DFT results

## Au5Al3 (space group Cmmm)
DFT-HSE06 results
incompressibility: 138 GPa

## BaCaSnO₄ (barium calcium tin oxide) (space group Cmcm, orthorhombic)
DFT-r2SCAN results
remark: without LO-TO splitting
maximum zone-center phonon frequency (no LO-TO splitting): 775 1/cm

## NbZrAg intermetallic (space group I4mm, tetragonal)
optB88-vdW results
cell volume per atom: 19 Å³/atom

## Li₂RuCl₆ (lithium ruthenium chloride) (space group R3̄, rhombohedral)
rVV10 results
DOS within ~0.2 eV of EF: 0.635 states/eV per atom
degree of spin polarisation around EF: -99.99 %
isotropic shear modulus μ (Hill approximation): 11.63 GPa
Young's modulus (Voigt–Reuss–Hill average): 29.67 GPa
single-crystal elastic constant C11: 51.74 GPa
single-crystal elastic constant C12: 16.37 GPa

## wolframite-type MgMoO4 (space group P2/c), -2.4% biaxial strain in the (001) plane
PET-OMat-S (machine-learned potential) results
cell volume per atom: 11 Å³/atom
experiment: unstrained MgMoO4 (C2/m): volume = 13.23 Å³/atom (293 K, diffraction)

## NiCu₂SiO₄ (space group P2/m, monoclinic), +1.6% uniaxial strain along [001]
PBEsol+U results
largest atomic spin magnetic moment: 1.719 μ_B

## Zn₃CdS₃Te (space group P3m1, trigonal), +0.75% uniaxial strain along [1-100]
DFT-PBEsol results
remark: without LO-TO splitting
maximum zone-center phonon frequency (no LO-TO splitting): 330 1/cm

## NaHF (space group C2/m)
PBEsol+D4 results
ΔEf: -1.8 eV/atom

## LaCu4In (space group F-43m)
PET-OMat-S (machine-learned potential) results
isotropic shear modulus μ (Hill approximation): 34.77 GPa
Young's modulus (Voigt–Reuss–Hill average): 91.66 GPa
single-crystal elastic constant C11: 117.4 GPa
single-crystal elastic constant C12: 67.31 GPa
single-crystal elastic constant C44: 43.32 GPa
Poisson's ratio from the Hill-averaged bulk and shear moduli: 0.318

## ZrNiSi (zirconium nickel silicide) (space group P6₃mc, hexagonal)
DFT-PBEsol results
DOS within ~0.2 eV of EF: 0.262 states/eV per atom
isotropic shear modulus μ (Hill approximation): 97.83 GPa
Young's modulus (Voigt–Reuss–Hill average): 245.8 GPa
single-crystal elastic constant C11: 300.1 GPa
single-crystal elastic constant C12: 109.8 GPa
single-crystal elastic constant C13: 115.9 GPa

## NiPdAu₂In₈ intermetallic (space group I4/mmm, tetragonal)
MACE-MPA-0 (machine-learned potential) results
cell volume per atom: 23 Å³/atom

## AlNaAsH (space group P6₃mc, hexagonal), +1% uniaxial strain along [11-20]
DFT-PBEsol results
strain-induced change in total energy: 0.484 meV/atom
applied uniaxial stress (σ > 0 for tension): 0.839 GPa

## LaCuIn₃ intermetallic (space group I4mm, tetragonal)
DFT-PBEsol results
ΔEf: -0.4 eV/atom

## gamma-InSe (space group R3m), at 4.5 GPa
GW (G0W0@PBEsol) results
theoretical min. direct gap: 1.209 eV
experiment: InSe (rhombohedral, R3m) at ambient pressure: smallest direct gap = 1.35 eV

## CoIn₂Cu intermetallic (space group P4/mmm, tetragonal)
DFT-PBEsol results
remark: not the ground state
net magnetization: 0.2 μB/atom

## AlYOSe₂ (space group P4/nmm, tetragonal)
DFT-HSE06 results
mass per unit volume: 5.041 g/cc
mean nearest-neighbour (NN) spacing: 2.308 Å
a-axis length: 3.852 Å
c lattice constant: 12.87 Å
average distance from the Al site to its 6 nearest neighbors: 2.623 Å